Calculated properties

| crystal | symmetry | case | method | result | experimental value |
|---|---|---|---|---|---|
| δ-Ni5Ga3 | - | uniaxial strain ε = -2% along [001] | r2SCAN | mean density of states in a window of roughly ±0.2 eV centred on E_F 0.422 states/eV per atom; energy difference ΔE with respect to the unstrained lattice 2.029 meV per atom; uniaxial stress (+ tensile, − compressive) -3.020 GPa | - |
| Au2Ta2P3Cl3 | Amm2 | - | SCAN | mean density of states in a window of roughly ±0.2 eV centred on E_F 0.358 states/eV per atom | - |
| PtRu3GeSi3 | No. 6 | - | r2SCAN+rVV10 | mean density of states in a window of roughly ±0.2 eV centred on E_F 0.433 states/eV per atom | - |
| fcc gold | - | - | PBE | mean density of states in a window of roughly ±0.2 eV centred on E_F 0.292 states/eV per atom; average electron speed at the Fermi level 13.24 10⁵ m/s; modulus of rigidity (Hill average) 18.20 GPa; VRH Young's modulus 52.32 GPa; stiffness matrix element C11 154.5 GPa; stiffness matrix element C12 133.1 GPa | shear modulus = 27 GPa, Young's modulus = 78 GPa (fcc), C11 = 186 GPa (fcc), C12 = 162 GPa (fcc) |
| Al2B2N3Sb | No. 38 | - | r2SCAN | mean density of states in a window of roughly ±0.2 eV centred on E_F 0.170 states/eV per atom | - |
| SnCdTe2 | P-6m2 | - | revPBE | mean density of states in a window of roughly ±0.2 eV centred on E_F 0.169 states/eV per atom | - |
| TaNb2C3 | No. 38 | lattice fixed to that of TaNb2N3 | PBEsol | mean density of states in a window of roughly ±0.2 eV centred on E_F 0.705 states/eV per atom | - |
| BaYAs | No. 139 | +2% biaxial (110) strain at constant perpendicular cell length | AM05 | mean density of states in a window of roughly ±0.2 eV centred on E_F 1.018 states/eV per atom; energy difference ΔE with respect to the unstrained lattice 10.16 meV per atom; mean in-plane normal stress in the tension-positive convention 2.731 GPa | - |
| Au2In3Sb | R3m | -2.25% biaxial strain in the (0001) plane, other dimensions held | PBE | mean density of states in a window of roughly ±0.2 eV centred on E_F 0.385 states/eV per atom; mean in-plane normal stress in the tension-positive convention -3.217 GPa | - |
| Hf2TiN2O | No. 139 | external pressure of 16 GPa | PBEsol | mean density of states in a window of roughly ±0.2 eV centred on E_F 0.430 states/eV per atom | - |
| NbWO4 | I-4m2 | - | PBE | mean density of states in a window of roughly ±0.2 eV centred on E_F 0.222 states/eV per atom | - |
| CoPd2Si6 | No. 139 | lattice fixed to that of CoNi2Si6 | PBEsol | mean density of states in a window of roughly ±0.2 eV centred on E_F 0.110 states/eV per atom | - |